Computed values

Formula	Space group	System	measured	Theory	Remark	Result
cubic perovskite MgSnO3	-	-	-	PBE0@PBE	-	computed lowest direct band-gap energy E_dir 4.135 eV
Zr5TaC4	P3m1	at 4.5 GPa	-	DFT (r2SCAN)	-	computed Eg 0.00 eV
MoO3-II	P2_1/m, monoclinic	+1% uniaxial strain along [010]	unstrained MoO3 (Pnma): volume 12.69 Å³/atom (diffraction)	DFT-LDA	-	atomic volume 11.9 Å³/atom
ZrTi3O8	Cm	+3% uniaxial strain along [100]	-	DFT (PBEsol)	-	atomic volume 12.2 Å³/atom
B2NP	P3m1	-1% biaxial strain in the (11-20) plane	-	DFT (PBE)	-	lowest zone-center optical phonon frequency (negative if imaginary) 269.3 cm⁻¹
FeMnNi	I4mm, tetragonal	-	-	DFT (PBE)	not the ground state	volumetric mass density 8.469 g/cm3; mean nearest-neighbour distance 2.441 Å; cell length a 2.441 Å; c lattice constant 11.15 Å; mean bond length between the Mn site and its 14 nearest neighbours 2.640 Å
ScInAl2N4	I-4	+2.4% uniaxial strain along [001]	-	hybrid DFT (HSE06)	-	computed lowest direct band-gap energy E_dir 3.949 eV
ordered Ge0.125Si0.875C	P3m1, trigonal	-	-	DFT-LDA	-	computed lowest direct band-gap energy E_dir 3.363 eV
TaNbO5	P2_1/m, monoclinic	-3.6% uniaxial strain along [010]	-	DFT (PBE)	-	computed Eg 2.22 eV
RbMoRuAs2	I-4m2	+1.6% uniaxial strain along [110]	-	DFT (PBE)	-	cell length a 3.908 Å; c lattice constant 15.44 Å; volumetric mass density 6.090 g/cm3; mean nearest-neighbour distance 2.739 Å; shortest Rb nearest-neighbour distance 3.528 Å; first-shell Rb bond distance (max.) 4.327 Å
BaCaRu2O6	I-42m	-	-	DFT-LDA	-	atomic volume 11.6 Å³/atom
Al2BN3	P6_3mc, hexagonal	at 8 GPa	-	HSE06@PBE	-	computed lowest direct band-gap energy E_dir 6.349 eV
Sb2SSeTe	R3m, rhombohedral	-	-	PET-OMAD-S+D3(BJ) (machine-learned potential)	-	formation energy -0.20 eV per atom
Pt3RhAl4	R3, rhombohedral	-	-	PET-OMat-S (machine-learned potential)	without LO-TO splitting	maximum zone-center phonon frequency (no LO-TO splitting) 344 cm⁻¹
CuAlCl2Br2	Cm	-	CuAlCl2Br2 (alloy, P-42c): optical gap 4.39 eV (diffuse reflectance onset)	hybrid DFT (HSE06)	-	computed Eg 3.16 eV
PbGe2	P3m1, trigonal	-	-	PW91	-	DOS near EF (about ±0.4 eV) 0.312 states/eV per atom
Ta3NbS4Se4	P3m1, trigonal	-	-	DFT (r2SCAN)	doubtful: it includes the strain energy of another functional's geometry	formation energy -1.04 eV per atom
BaSrZr2O6	Amm2	+2.4% uniaxial strain along [001], other dimensions held	-	DFT (r2SCAN)	-	energy difference ΔE with respect to the unstrained lattice 6.441 meV per atom; applied uniaxial stress (σ > 0 for tension) 5.685 GPa
BiCoS3	P4mm	-1% uniaxial strain along [001]	-	DFT (PBEsol)	doubtful	c lattice constant 5.819 Å
tetragonal PbWO4	-	-	-	r2SCAN+rVV10	-	stiffness matrix element C33 104.0 GPa; stiffness matrix element C44 27.18 GPa; Poisson's ratio (Voigt–Reuss–Hill average) 0.345; longitudinal sound speed in the polycrystalline material 3.717 km s⁻¹; transverse elastic wave velocity in the polycrystal 1.806 km s⁻¹; elastic Debye temperature θD 246.2 K
HfVO4	Cm	-	-	DFT (PBEsol)	-	formation energy -2.95 eV per atom
ordered Nb0.75Ta0.25O2	C222, orthorhombic	-2% biaxial strain in the (100) plane	-	DFT (PBEsol)	-	energy difference ΔE with respect to the unstrained lattice 8.198 meV per atom; average in-plane stress (σxx + σyy)/2 (tensile > 0) -5.394 GPa
LaYSc2O6	P3m1, trigonal	-	-	MACE-MPA-0 (machine-learned potential)	-	lowest zone-center optical phonon frequency (negative if imaginary) 76.07 cm⁻¹
ordered In0.5Ga0.5N	Cm, monoclinic	-	-	GFN1-xTB (tight binding)	-	atomic volume 14.9 Å³/atom